Computed values

Calculations on PtSnBr6 [R3] with rev-vdW-DF2 yield a formation energy per atom of -0.5 eV/atom. With DFT (PBE), we obtain for B2 Hf2 Ir5 Ti1 [P4/mbm] a crystallographic density D$_x$ of 16.36 g/cc, a cohesive energy per atom of 7.55 eV/atom and a DOS(E$_F$) of 0.38 per eV per atom. With r2SCAN+rVV10, we obtain for KAg2BS3 [P-1] a net magnetization of 0.0 μB per atom. Calculations on Ba1 Mn3 O4 [Pmn2$_1$] with r2SCAN+U yield a maximum atomic magnetic moment μ$_{max}$ of 3.98 Bohr magnetons, a magnetization of 0.47 T and an energy change from FM to the most stable non-FM ordering of -104 meV per magnetic atom. In the lab, Cu3 N1 (Pm-3m) shows a volume of 13.87 Å³/atom (diffraction). Calculations on Cu3 N1 [Pm$\bar{3}$m] with DFT (r2SCAN) yield a mean atomic volume of 14 Å³ per atom. Calculations on Cl4 K2 Mo1 [P4/mmm] with HSEsol yield a computed direct band gap of 3.11 eV, a crystallographic density D$_x$ of 2.61 g/cc and a decomposition energy ΔE$_d$ (compound minus competing phases) of 51 meV atom⁻¹. Experiment gives In2 Te3 (F-43m) a volume of 35.18 Å³/atom (diffraction). With hybrid DFT (HSE06), we obtain for In2 Te3 [Cc] a mean atomic volume of 37 Å³ per atom. Calculations on As1 Cs1 Mn1 S2 Zr1 [Cmcm] with r2SCAN+rVV10 yield a computed direct band gap of 0.53 eV. In the lab, I2 Pb1 (P-3m1) shows a formation enthalpy of -0.6038 eV/atom (298 K). With r2SCAN+rVV10, we obtain for I2 Pb1 [R$\bar{3}$] a formation energy per atom of -0.7 eV/atom. Calculations on Cs1 H1 Mn1 O10 P3 [C2] with DFT (r2SCAN) yield a formation energy per atom of -2.3 eV/atom. Calculations on Sr2MgUO6 [I4/m] with hybrid DFT (HSE06) yield a computed bandgap of 4.0 eV. With DFT (r2SCAN), we obtain for In2 O12 Sc4 Te1 [P1] a computed bandgap of 3.6 eV. With r2SCAN+U, we obtain for Sr2Co3O8 [P-1] (element: Li) a mean binding energy of lithium in the interstices of 3.62 eV/atom, an average lithium insertion voltage of 3.62 V, a relative volume change on filling with lithium of 1.9 %, an energy of the Li-filled structure relative to competing phases of 53 meV atom⁻¹ and an average Li intercalation voltage of 3.62 V. With DFT (r2SCAN), we obtain for Al2 Co1 Mn4 V1 [R3m] a modulus of elasticity in shear of 44 GPa and a modulus of elasticity of 115 GPa. Calculations on Fe11 O16 [C2] with r2SCAN+U yield a formation energy per atom of -1.6 eV/atom. With DFT (r2SCAN), we obtain for Gd1 Ge2 Ni2 [I4/mmm] a net magnetization of 0.0 μB per atom. With r2SCAN+U+rVV10, we obtain for Au1 Mn2 Na3 O6 [C2/m] a mean atomic volume of 12 Å³ per atom. With DFT (r2SCAN), we obtain for Al1 Si1 Zr2 [P2$_1$/m] (treated as non-magnetic) a cohesive energy per atom of 5.66 eV/atom and a DOS(E$_F$) of 0.45 per eV per atom. Calculations on Ca1 O7 S2 [P2$_1$] with DFT (PBE) yield a mean atomic volume of 18 Å³ per atom. Calculations on PtSn4 [Ccce] with DFT (r2SCAN) yield a net magnetization of 0.0 μB per atom. With HSEsol, we obtain for Rb2Pt3Se4 [Fmmm] a computed direct band gap of 2.11 eV, a crystallographic density D$_x$ of 7.30 g/cc and a decomposition energy ΔE$_d$ (compound minus competing phases) of -17 meV atom⁻¹. With DFT (r2SCAN), we obtain for Ca1 N4 P2 [Ama2] a formation energy per atom of -1.0 eV/atom. Calculations on Cs1 F6 V1 [Cmc2$_1$] with r2SCAN+rVV10 yield a formation energy per atom of -3.1 eV/atom. Calculations on Fe1 O5 Zr2 [Cmcm] with DFT (PBE) yield a maximum atomic magnetic moment μ$_{max}$ of 3.27 Bohr magnetons, a magnetization of 0.00 T and an energy change from FM to the most stable non-FM ordering of -26 meV per magnetic atom. With DFT (r2SCAN), we obtain for C2 Ga1 Ta1 Ti2 [P6$_3$/mmc] a formation energy per atom of -0.9 eV/atom. Calculations on RbMn4As3 [P4/mmm] with hybrid DFT (HSE06) yield a computed direct band gap of 1.17 eV. With r2SCAN+rVV10, we obtain for NiMnS2 [R3m] a maximum atomic magnetic moment μ$_{max}$ of 3.90 Bohr magnetons, a magnetization of 0.50 T, an absolute spin polarisation at the Fermi level of 62 % and an energy change from FM to the most stable non-FM ordering of 14.1 meV per magnetic atom. Calculations on CrBr2 [Pnnm] with r2SCAN+U+rVV10 yield a mean atomic volume of 27 Å³ per atom. Calculations on EuNi2Ru2B4 [P42mc] with DFT (PBE) yield a formation energy per atom of -0.3 eV/atom. Calculations on Au1 Na2 P1 [Cmcm] with HSEsol yield a computed bandgap of 0.7 eV. Calculations on Br6 Nb1 S2 Si1 [P$\bar{1}$] with r2SCAN+D4 yield a net magnetization of 0.0 μB per atom. Calculations on Cl6 Mg1 Ni2 [Fdd2] with r2SCAN+U yield a mean atomic volume of 21 Å³ per atom.